Simulation summary

Ti<sub>3</sub>S<sub>5</sub>Se [R3]; optB88-vdW; calculated energy band gap 0.00 eV
Pt<sub>5</sub>Al [P-62m]; r²SCAN; E<sub>f</sub> -0.40 eV per atom
SrV<sub>2</sub>O<sub>6</sub> [C2/m], P = 4 GPa; PET-MAD-S 1.6 (machine-learned potential); volume 12.4 Å^3/atom; vs observed: SrV2O6 (Pnma) at ambient pressure: volume = 12.49 Å³/atom (diffraction)
ZnCdAl2I8 [P1]; r²SCAN+D3(BJ); E<sub>f</sub> -0.89 eV per atom
Mg<sub>3</sub>N<sub>2</sub> [R-3c]; r²SCAN+D4; ε(0) 11.7
Cu2CdGeSeTe3 [Cm]; HSE06; volume 27.5 Å^3/atom
Mg<sub>7</sub>HgO<sub>8</sub> [Pmmm]; DD-r²SCANH; calculated energy band gap 4.06 eV
SbGa2NAs2 [Imm2]; PBEsol (remark: without LO-TO splitting); highest optical phonon frequency at Γ 371 cm^-1
YPt<sub>2</sub>Ge<sub>2</sub> [I4/mmm]; r²SCAN; ρ 11.21 g/cc; avg. NN distance r<sub>NN</sub> 2.630 Å; lattice parameter a 4.332 Å; unit-cell edge length c 9.857 Å; mean Pt-site bond distance (CN = 4) 2.499 Å
Lu<sub>4</sub>PAsBi<sub>2</sub> [P2/m]; HSE06; volume 25.8 Å^3/atom
AgGaP<sub>2</sub>S<sub>6</sub> [C2]; r²SCAN+D3(BJ); conduction-band effective mass 0.38 m_e
CdPt<sub>5</sub>As [P4/mmm]; r²SCAN; volume 16.4 Å^3/atom
Fe<sub>9</sub>Al<sub>2</sub>Zn [P-3m1]; PBEsol; E<sub>f</sub> -0.10 eV per atom
Mn<sub>2</sub>OsSi [Pmmm], +2.4% biaxial strain parallel to (100), zero out-of-plane strain; PBEsol+SOC (remark: doubtful); net magnetic moment μ 0.50 μB per atom
MgCd7S8 [P3m1]; r²SCAN; lattice parameter a 8.290 Å; unit-cell edge length c 6.731 Å; ρ 4.425 g/cc; avg. NN distance r<sub>NN</sub> 2.514 Å
V<sub>4</sub>AuC<sub>2</sub>P [P-6m2], with the lattice vectors of Ta<sub>4</sub>AuC<sub>2</sub>P; r²SCAN; density of states within about 0.2 eV of the Fermi energy 0.719 states/eV per atom
Al<sub>2</sub>CO [P-4m2]; LDA; conduction-band effective mass 0.26 m_e
TaNbCu₃Al₃ [P4mm, tetragonal], (001)-plane biaxial strain: +3%; PET-OMAD-S (machine-learned potential); volume 14.9 Å^3/atom
IrGa<sub>2</sub> [Fm-3m]; r²SCAN; single-crystal elastic constant C44 32.37 GPa; Poisson's ratio from the Hill-averaged bulk and shear moduli 0.417; longitudinal sound velocity v<sub>l</sub> (polycrystalline) 4.189 km/s; v<sub>t</sub> (polycrystal) 1.578 km/s; Debye temperature (elastic) 207.5 K
YPdIn [P-62m]; r²SCAN; lattice parameter a 7.698 Å; unit-cell edge length c 3.815 Å; ρ 7.891 g/cc; avg. NN distance r<sub>NN</sub> 2.874 Å; vs observed: a = 7.649, c = 3.819 Å (Fe2P type)
LiScAuTl [F-43m]; PET-OMat-S (machine-learned potential); E<sub>f</sub> -0.46 eV per atom
Rb<sub>2</sub>CuBr<sub>3</sub>Cl [Amm2]; HSE06 (remark: not the ground state; doubtful); conduction-band effective mass 1.41 m_e
BaRhO6I [P312]; LDA (remark: doubtful: it includes the strain energy of another functional's geometry); E<sub>f</sub> -1.60 eV per atom
SbSeCl [P6<sub>3</sub>mc]; HSE06+D3(BJ); E<sub>f</sub> -0.54 eV per atom